Calculated properties

Compound & Space group & lab value & Theory & Remark & Formation energy [eV per atom] \\
\hline
AlRh & I4$_{1}$/amd & AlRh (Pm-3m): formation enthalpy = -212.7 kJ/mol (powder, direct synthesis calorimetry) & HSE06 & doubtful: it includes the strain energy of another functional's geometry & -0.91 \\
YRhAuCd & Pmmm & - & MACE-MPA-0 (machine-learned potential) & - & -0.55 \\
Sc$_{2}$FeRuIn$_{2}$ & Amm2 & - & MACE-MPA-0 (machine-learned potential) & - & -0.25 \\
InGa$_{4}$PSb$_{4}$ & R3m & - & optPBE-vdW & - & -0.12 \\